{"formula": "VWCu₂ intermetallic", "sg": "F4̄3m", "xc": "r²SCAN", "remark": "the magnetic order is undecided", "magnetic moment per atom [Bohr magnetons per atom]": 0.0}
{"formula": "LiTi₂Fe₂Rh₄Ge₃", "sg": "P3̄m1", "xc": "PBEsol", "magnetic moment per atom [Bohr magnetons per atom]": 0.0}
{"formula": "Mg2Sc2Se5", "sg": "P-1", "xc": "r2SCAN+rVV10", "magnetic moment per atom [Bohr magnetons per atom]": 0.0}
{"formula": "La₃Pt₂Au₄ intermetallic", "sg": "P6̄2m", "xc": "r²SCAN", "magnetic moment per atom [Bohr magnetons per atom]": 0.0}
{"formula": "BaAg2MnO6", "sg": "C2/m", "xc": "r²SCAN", "magnetic moment per atom [Bohr magnetons per atom]": 0.0}
{"formula": "yttrium cobalt silicide YCo₄Si", "sg": "P6̄m2", "xc": "r²SCAN", "magnetic moment per atom [Bohr magnetons per atom]": 0.9, "measured": "YCo4Si (alloy, P6/mmm): saturation moment per atom 0.4491 μB (5 K, SQUID saturation magnetisation)"}
{"formula": "MnCoGe4", "sg": "I4/m", "xc": "r²SCAN", "magnetic moment per atom [Bohr magnetons per atom]": 0.2}
{"formula": "Mn3Ir4Ge", "sg": "P-6m2", "xc": "r²SCAN", "magnetic moment per atom [Bohr magnetons per atom]": 0.0}
{"formula": "AgAsSe₃", "sg": "P2₁", "xc": "r2SCAN+rVV10", "magnetic moment per atom [Bohr magnetons per atom]": 0.0}
{"formula": "yttrium gallium nitride Y₄GaN₅", "sg": "P2₁/c", "xc": "r²SCAN", "magnetic moment per atom [Bohr magnetons per atom]": 0.0}
{"formula": "GeVO₄", "sg": "Cmmm", "xc": "r²SCAN", "magnetic moment per atom [Bohr magnetons per atom]": 0.0}
{"formula": "rhodium vanadium sulfide RhVS₄", "sg": "Ima2", "xc": "r2SCAN+rVV10", "magnetic moment per atom [Bohr magnetons per atom]": 0.0}